Computed values

* monoclinic Cl₄H₈LiNa₃O₄ (C2/m, No. 12): r2SCAN volume 13.1 Å³/atom
* Si4GeC3 (P-43m): SCAN volume 12.6 Å³/atom
* monoclinic Cd₂SSe (Cm, No. 8): PBE volume 27.9 Å³/atom
* orthorhombic AlInN₄Sc₂ (Pmm2, No. 25): LDA volume 10.6 Å³/atom
* hexagonal germanium dioxide: r2SCAN volume 13.6 Å³/atom; vs lab value: volume 13.53 Å³/atom (diffraction)
* AlNaO₆Si₂ jadeite: PBE volume 10.4 Å³/atom; vs lab value: volume 10.05 Å³/atom (259 K, diffraction)
* tetragonal CsF₄H₂K (I422, No. 97): PBEsol volume 16.1 Å³/atom
* triclinic Se₂Te₇ (P1, No. 1): PBE volume 33.4 Å³/atom
* rhombohedral NaTaO₃ (sodium tantalate) (R3c, No. 161): MACE-MPA-0 (machine-learned potential) volume 12.3 Å³/atom; vs lab value: NaTaO3 (Pnma): volume 12.54 Å³/atom (diffraction)
* ilmenite cadmium metastannate (R3̄, No. 148): PBEsol volume 12.9 Å³/atom
* hexagonal BSi₂Ti₆ (P6̄2m, No. 189): PET-OMAD-S (machine-learned potential) volume 14.3 Å³/atom; vs lab value: volume 14.86 Å³/atom (diffraction)
* tetragonal BeCdP₄Sn₂ (I4̄, No. 82): PET-OMAD-S (machine-learned potential) volume 22.1 Å³/atom
* chalcopyrite cadmium germanium arsenide: r2SCAN volume 25.3 Å³/atom
* tetragonal CsF₂K (P4/mmm, No. 123): PBEsol volume 23.2 Å³/atom
* hexagonal Ag₃AsCa₃P₂ (P6̄2m, No. 189): PET-MAD-S 1.6 (machine-learned potential) volume 20.4 Å³/atom
* monoclinic AlGa₄N₃P₂ (Cm, No. 8): SevenNet-0 (machine-learned potential) volume 15.2 Å³/atom